## Al2GaGeIrSc3Sn (Ima2)
PBEsol results
average volume per atom: 18 A^3/atom

## LaO2TeY (I4mm), -0.8% equibiaxial strain in (001)
SevenNet-0 (machine-learned potential) results
average volume per atom: 21 A^3/atom

## Ag2AuCu3Zn8 (Pm)
PET-MAD-S 1.6 (machine-learned potential) results
remark: doubtful: the cell's symmetry or starting geometry may have kept it from a lower structure
average volume per atom: 15 A^3/atom

## F5O2Pd (P1), at 1 GPa
LDA results
average volume per atom: 11 A^3/atom

## Be4CdSTe6Zn2 (Cm)
PBEsol results
average volume per atom: 24 A^3/atom

## zincblende BeTe, +1.6% equibiaxial strain in (111)
r2SCAN results
average volume per atom: 23 A^3/atom

## Cl6Fr2InK (Fm-3m)
PBEsol results
average volume per atom: 33 A^3/atom

## thortveitite-type O7V2Zn2, -3% equibiaxial strain in (001)
PBEsol results
remark: doubtful: it relaxed to a cell whose proportions differ from the given one's by over 8%
average volume per atom: 12 A^3/atom
expt.: unstrained O7V2Zn2 (C2/m): volume = 12.71 Å³/atom (diffraction)

## Au2In2Sb (P3m1)
r2SCAN results
average volume per atom: 25 A^3/atom

## AsIn2N (R3m)
PBEsol results
average volume per atom: 21 A^3/atom

## O6SrTeZr (P312)
PET-OMat-S (machine-learned potential) results
average volume per atom: 15 A^3/atom

## Ga3Nb4 (P6/mmm), under uniaxial strain of +1% in the [1-100] direction
r2SCAN results
average volume per atom: 16 A^3/atom

## C5FeO5 (C2/c), at 4 GPa
r2SCAN+D3(BJ) results
average volume per atom: 12 A^3/atom
expt.: C5FeO5 (C2/c) at ambient pressure: volume = 16.01 Å³/atom (diffraction)

## Co3Mo (P-6m2)
EAM (force field) results
average volume per atom: 13 A^3/atom
expt.: Co3Mo (P63/mmc): volume = 11.69 Å³/atom (diffraction)

## Au2CuAlTe4 (Aem2), at 0.5 GPa
PBEsol results
average volume per atom: 28 A^3/atom

## KLuO2 (P6_3/mmc), at 10 GPa
HSE06 results
average volume per atom: 14 A^3/atom